Computed values

- IrPtO4 [P-3m1]: DFT (LDA) computed energy gap 0.00 eV
- ordered Zr$_{0.5}$Hf$_{0.5}$N [P4/mmm, #123]: PET-OMat-S (machine-learned potential) bulk modulus K 247 GPa
- ordered In$_{0.375}$Ga$_{0.625}$Se$_{0.75}$S$_{0.25}$ [P3m1, #156]: r2SCAN+D4 directional harmonic mean hole mass ⟨1/m$_{h}$*⟩⁻¹ 0.352 m0
- B11 TiAg: DFT (PBEsol) DOS near E$_{F}$ (about ±0.2 eV) 0.464 states/eV per atom, mean Fermi speed 3.969 10⁵ m/s
- BaMoP$_{2}$O$_{8}$ [C2/m, #12], [001] axis strained uniaxially by +2%: revTPSS (remark: doubtful) DOS near E$_{F}$ (about ±0.4 eV) 0.228 states/eV per atom, spin polarization near the Fermi level 99.97 %
- ZrTa$_{3}$Si$_{4}$ [Pmm2, #25]: PET-OMAD-S (machine-learned potential) mean atomic volume 16.2 Å3/atom
- tetragonal iron(II) telluride: MACE-MPA-0 (machine-learned potential) (remark: doubtful: it includes the strain energy of another functional's geometry) formation enthalpy -0.06 eV/atom
- CoAl [Cm], +1% biaxial strain in the (010) plane: SevenNet-0 (machine-learned potential) E(ε) − E(0) 1.190 meV atom⁻¹, mean in-plane stress σ$_{∥}$ (positive = tensile) 1.605 GPa
- TaNbAsP [Imm2], +0.5% biaxial strain in the (100) plane: DFT (PBE) (remark: doubtful: the k-mesh, or the interpolation on it, may be too coarse) DOS near E$_{F}$ (about ±0.2 eV) 0.151 states/eV per atom
- RuCuAl4 [Cmmm], -1.5% biaxial strain in the (100) plane, other dimensions held: SevenNet-l3i5 (machine-learned potential) E(ε) − E(0) 5.698 meV atom⁻¹, mean in-plane stress σ$_{∥}$ (positive = tensile) -4.443 GPa
- TaNiGeSi [Pmn2$_{1}$, #31]: PET-OMat-S (machine-learned potential) (remark: without LO-TO splitting) highest-frequency Γ mode without LO–TO splitting 338 cm⁻¹
- ordered Hf$_{1.5}$Zr$_{0.5}$N [Amm2, #38]: DFT (r2SCAN) mean atomic volume 15.5 Å3/atom
- GaAlPSb [Pmm2]: DFT (PBE) modulus of rigidity (Hill average) 37.00 GPa, Young's modulus (Voigt–Reuss–Hill average) 91.83 GPa
- SnBiSbSe$_{4}$ [R3m, #160]: rVV10 crystallographic density D$_{x}$ 6.278 g/cm³, mean nearest-neighbour (NN) spacing 2.946 Å, unit cell dimension a 4.216 Å, lattice parameter c 39.45 Å, average Se-site bond length (first coordination sphere) 3.010 Å
- inverse perovskite Ba$_{3}$PbO: r2SCAN+D3(BJ) mean atomic volume 32.6 Å3/atom; vs experimental value: volume = 32.54 Å³/atom (diffraction)
- beta-Si3N4 [P63/m], +1% biaxial strain in the (11-20) plane: DFT (PBEsol) computed minimum direct energy gap 4.242 eV; vs experimental value: unstrained Si3N4 (γ, spinel, Fd-3m): band gap = 5.05 eV (direct)